Computed values

Within r2SCAN+U+rVV10, KMnBr₃ (Pnma, #62) is found to have a max. atomic moment of 4.51 Bohr magnetons, a magnetisation μ0M of 0.00 T and a magnetic energy difference ΔE = E_other − EFM (lowest-energy other order) of -1 meV per magnetic atom.
FeI₂ (Pnnm, #58) was studied in r2SCAN+U, where its max. atomic moment equals 3.64 Bohr magnetons, its magnetisation μ0M equals 0.00 T and its magnetic energy difference ΔE = E_other − EFM (lowest-energy other order) equals -32 meV per magnetic atom. Experimentally, FeI2 (P-3m1) has an ordered moment of 3.7 μB (for Fe).
KCrCl₃ (Ibam, #72) was studied in r2SCAN+U, where its max. atomic moment equals 3.48 Bohr magnetons, its magnetisation μ0M equals 0.38 T and its magnetic energy difference ΔE = E_other − EFM (lowest-energy other order) equals 13 meV per magnetic atom.
SrMnO₃ (C2/m, #12) was studied in r2SCAN, where its max. atomic moment equals 2.44 Bohr magnetons, its magnetisation μ0M equals 0.00 T and its magnetic energy difference ΔE = E_other − EFM (lowest-energy other order) equals -87 meV per magnetic atom. Measurements on SrMnO3 (Pm-3m) find an ordered moment of 2.6 μB (for Mn, 77 K, neutron diffraction).
Y₃CrAl₃Ge₂ (P-62m, #189) was studied in PBE, where its max. atomic moment equals 2.45 Bohr magnetons, its magnetisation μ0M equals 0.00 T, its abs(P(EF)) equals 0.0 % and its magnetic energy difference ΔE = E_other − EFM (lowest-energy other order) equals -2 meV per magnetic atom.
V₂O₃F₃ (Pm, #6) was studied in r2SCAN+U+rVV10, where its max. atomic moment equals 0.72 Bohr magnetons, its magnetisation μ0M equals 0.00 T and its magnetic energy difference ΔE = E_other − EFM (lowest-energy other order) equals -15 meV per magnetic atom.
Within PBE, VBO₃ (Pnma, #62) is found to have a max. atomic moment of 1.55 Bohr magnetons, a magnetisation μ0M of 0.50 T, an abs(P(EF)) of 100 % and a magnetic energy difference ΔE = E_other − EFM (lowest-energy other order) of 4 meV per magnetic atom. Experimentally, VBO3 (R-3c) has a saturation moment per atom of 0.362 μB (single crystal, static magnetisation).
Within r2SCAN, 4H hexagonal perovskite BaRhO₃ is found to have a max. atomic moment of 0.53 Bohr magnetons, a magnetisation μ0M of 0.17 T, an abs(P(EF)) of 98 % and a magnetic energy difference ΔE = E_other − EFM (lowest-energy other order) of 16 meV per magnetic atom.
CsCuCl₃ (P6₃, #173) was studied in r2SCAN+rVV10, where its max. atomic moment equals 0.54 Bohr magnetons, its magnetisation μ0M equals 0.00 T and its magnetic energy difference ΔE = E_other − EFM (lowest-energy other order) equals -13 meV per magnetic atom. As measured, CsCuCl3 (phase not stated) has an ordered moment of 0.58 μB (for Cu, 4.2 K, neutron diffraction).
Within r2SCAN+U, MoPO₄ (Cmcm, #63) is found to have a max. atomic moment of 1.76 Bohr magnetons, a magnetisation μ0M of 0.00 T and a magnetic energy difference ΔE = E_other − EFM (lowest-energy other order) of -26 meV per magnetic atom.
Within r2SCAN+U, CeScO₃ (Pnma, #62) is found to have a max. atomic moment of 0.93 Bohr magnetons, a magnetisation μ0M of 0.00 T and a magnetic energy difference ΔE = E_other − EFM (lowest-energy other order) of -1 meV per magnetic atom.
Within r2SCAN+U, MnO (I4cm) is found to have a max. atomic moment of 3.95 Bohr magnetons, a magnetisation μ0M of 0.00 T and a magnetic energy difference ΔE = E_other − EFM (lowest-energy other order) of -119.3 meV per magnetic atom. As measured, MnO (rocksalt with rhombohedral distortion below the Neel temperature, Fm-3m) has an ordered moment of 4.892 μB (for Mn).
Within r2SCAN, CaCoN (P42/mmc) is found to have a max. atomic moment of 1.40 Bohr magnetons, a magnetisation μ0M of 0.00 T and a magnetic energy difference ΔE = E_other − EFM (lowest-energy other order) of -241 meV per magnetic atom.
Within r2SCAN, Mn₉O₈Cl₂ (P-4m2, #115) (remark: the magnetic order is undecided) is found to have a max. atomic moment of 3.89 Bohr magnetons, a magnetisation μ0M of 0.21 T and a magnetic energy difference ΔE = E_other − EFM (lowest-energy other order) of -254 meV per magnetic atom.
Mn₂Pt₅Zn (P4mm, #99) was studied in r2SCAN, where its max. atomic moment equals 4.01 Bohr magnetons, its magnetisation μ0M equals 0.00 T, its abs(P(EF)) equals 0.0 % and its magnetic energy difference ΔE = E_other − EFM (lowest-energy other order) equals -202.6 meV per magnetic atom.
Within PBE, CuMnF₄ (C2/m, #12) is found to have a max. atomic moment of 3.78 Bohr magnetons, a magnetisation μ0M of 0.61 T, an abs(P(EF)) of 100 % and a magnetic energy difference ΔE = E_other − EFM (lowest-energy other order) of 24 meV per magnetic atom.
LuPaAs₂ (P4/nmm, #129) was studied in r2SCAN (remark: the magnetic order is undecided), where its max. atomic moment equals 0.36 Bohr magnetons, its magnetisation μ0M equals 0.00 T, its abs(P(EF)) equals 0.0 % and its magnetic energy difference ΔE = E_other − EFM (lowest-energy other order) equals -2 meV per magnetic atom.
Within r2SCAN, LaCo₃Ga₂ (P6/mmm, #191) is found to have a max. atomic moment of 1.44 Bohr magnetons, a magnetisation μ0M of 0.00 T, an abs(P(EF)) of 0.0 % and a magnetic energy difference ΔE = E_other − EFM (lowest-energy other order) of -23 meV per magnetic atom.
Sr₂FeMoO₆ (I4/m, #87) was studied in PBE, where its max. atomic moment equals 3.53 Bohr magnetons, its magnetisation μ0M equals 0.37 T, its abs(P(EF)) equals 100 % and its magnetic energy difference ΔE = E_other − EFM (lowest-energy other order) equals 75 meV per magnetic atom. Experimentally, it has a saturation magnetisation of 0.25 T (298 K).
Within r2SCAN, MnTa₂N₄ (Fd-3m, #227) is found to have a max. atomic moment of 3.91 Bohr magnetons, a magnetisation μ0M of 0.00 T, an abs(P(EF)) of 0.0 % and a magnetic energy difference ΔE = E_other − EFM (lowest-energy other order) of -28 meV per magnetic atom.
Within r2SCAN, NH₄MnAs₃S₆ (R3, #146) is found to have a max. atomic moment of 4.32 Bohr magnetons, a magnetisation μ0M of 0.00 T and a magnetic energy difference ΔE = E_other − EFM (lowest-energy other order) of -2 meV per magnetic atom.
VO (C2/m, #12) was studied in r2SCAN, where its max. atomic moment equals 2.02 Bohr magnetons and its magnetisation μ0M equals 0.00 T.
Within r2SCAN, Hf₃Ti₂Rh₃ (P6₃/mcm, #193) (remark: the magnetic order is undecided) is found to have a max. atomic moment of 0.40 Bohr magnetons, a magnetisation μ0M of 0.10 T, an abs(P(EF)) of 2 % and a magnetic energy difference ΔE = E_other − EFM (lowest-energy other order) of 1 meV per magnetic atom.
MnSnO4 (P2/c) was studied in r2SCAN, where its max. atomic moment equals 2.46 Bohr magnetons, its magnetisation μ0M equals 0.00 T and its magnetic energy difference ΔE = E_other − EFM (lowest-energy other order) equals -3 meV per magnetic atom.